Simulation summary

According to EAM (force field), tetragonal NiPdPt<sub>2</sub>Fe<sub>2</sub> (P4mm, No. 99) (remark: without LO-TO splitting) has an ω<sub>max</sub>(Γ) of 244 cm-1. According to PET-OMat-S (machine-learned potential), monoclinic AlCr<sub>5</sub> (C2/m, No. 12) has an average volume per atom of 12.0 Å3/atom. According to DFT-r2SCAN, hexagonal ZnMo<sub>2</sub>N (P6<sub>3</sub>/mmc, No. 194) has a theoretical density of 8.976 g cm⁻³, a mean NN distance of 2.310 Å, an a-axis lattice constant of 2.805 Å, a c-axis lattice parameter of 14.73 Å and a Mo-site bond length averaged over the 3 nearest neighbours of 2.152 Å. At the r2SCAN+rVV10 level, hafnium zirconium tin oxide (HfZrSnO6) (#156) shows a CBM effective mass of 0.74 mₑ. According to DFT (LDA), orthorhombic SbNO<sub>2</sub>F<sub>6</sub> (Cmmm, No. 65) has a calculated minimum direct energy gap of 3.565 eV. According to r2SCAN+SOC, tetragonal SnNi<sub>2</sub>La<sub>2</sub>SiAs<sub>2</sub> (P4mm, No. 99) ((001) plane strained biaxially by +1%, remaining dimensions unchanged) has a DOS near E<sub>F</sub> (about ±0.2 eV) of 0.577 states/eV per atom. At the DFT-r2SCAN level, Na2CrO4 (R-3) (+1% biaxial strain in the (0001) plane, other dimensions held) (remark: without LO-TO splitting) shows an ω<sub>max</sub>(Γ) of 969 cm-1. According to vdW-DF-cx, orthorhombic Zn<sub>2</sub>BaO<sub>3</sub> (Immm, No. 71) has a bulk modulus B of 121 GPa. According to WC, chalcopyrite MgGeP<sub>2</sub> has a median photon energy hν for optical transitions of 4.052 eV. At the HSE06+D3 level, ZnAl2Se4 (R-3m) shows an average volume per atom of 23.6 Å3/atom. Experimentally, ZnAl2Se4 (I-4) has a volume of 23.58 Å³/atom (diffraction). At the DFT-r2SCAN level, monoclinic CdZnSr<sub>4</sub>O<sub>6</sub> (C2/m, No. 12) (pressurized to 2 GPa) shows a calculated minimum direct energy gap of 1.278 eV. At the HSE06@PBE level, monoclinic ZnMgO<sub>2</sub> (Cm, No. 8) (biaxially strained by +0.8% in the (001) plane) shows a calculated band gap of 3.63 eV. Measurements on ZnMgO2 (alloy, P63mc) find a band gap of 4.5 eV (film). At the DFT-PBEsol level, orthorhombic Si<sub>2</sub>GeO<sub>6</sub> (C222, No. 21) (remark: doubtful) shows a m<sub>h</sub>* (harmonic average over directions) of 2.997 mₑ. At the DFT-r2SCAN level, cubic Bi<sub>2</sub>SnCd (Fm-3m, No. 225) shows an average volume per atom of 28.7 Å3/atom. At the DFT-r2SCAN level, tetragonal Sn<sub>2</sub>PtLaSi (I4mm, No. 107) shows a theoretical density of 8.668 g cm⁻³, a mean NN distance of 2.682 Å, an a-axis lattice constant of 4.693 Å, a c-axis lattice parameter of 10.43 Å and a Sn-site bond length averaged over the 4 nearest neighbours of 2.760 Å. At the DFT-PBEsol level, tetragonal AgTiHf (I4mm, No. 107) shows a bulk modulus B of 125 GPa. At the SG4 level, orthorhombic Sn<sub>5</sub>Ba<sub>3</sub> (Cmcm, No. 63) shows an average volume per atom of 33.4 Å3/atom. Measurements on Sn5Ba3 (Cmcm) find a volume of 34.51 Å³/atom (diffraction). At the DFT-HSE06 level, trigonal Mn<sub>2</sub>BeSe<sub>2</sub>Te (P3m1, No. 156) (remark: not the ground state) shows a calculated band gap of 1.99 eV. According to PBEsol+U, cubic PbFeBa<sub>2</sub>O<sub>6</sub> (Fm-3m, No. 225) (pressurized to 9 GPa) (remark: not the ground state) has an average volume per atom of 13.0 Å3/atom. At the DFT (LDA) level, NaSeO4 (P-1) (remark: doubtful: it includes the strain energy of another functional's geometry) shows an E<sub>form</sub> of -1.14 eV/atom. At the r2SCAN+rVV10 level, Ca2Ti2SnO8 (C2/m) shows an average volume per atom of 12.8 Å3/atom. According to DFT-r2SCAN, orthorhombic Ge<sub>3</sub>Si<sub>2</sub>C<sub>3</sub> (Fmm2, No. 42) has a calculated minimum direct energy gap of 0.694 eV. At the PET-OMAD-S (machine-learned potential) level, hexagonal NaKRb<sub>4</sub>Sb<sub>2</sub> (P-6m2, No. 187) shows a stiffness matrix element C44 of 5.98 GPa, a Poisson's ratio (Hill) of 0.265, a polycrystalline longitudinal sound velocity of 2.615 km/s, a polycrystalline transverse sound velocity of 1.479 km/s and an elastic Debye temperature θ<sub>D</sub> of 140.2 K. According to WC, tetragonal NiZnN (P4/mmm, No. 123) (with the lattice vectors of MgNiN) has an avg. Fermi velocity v<sub>F</sub> of 2.753 10⁵ m/s and a highest spin magnetic moment among all atomic sites of 0.000 μB.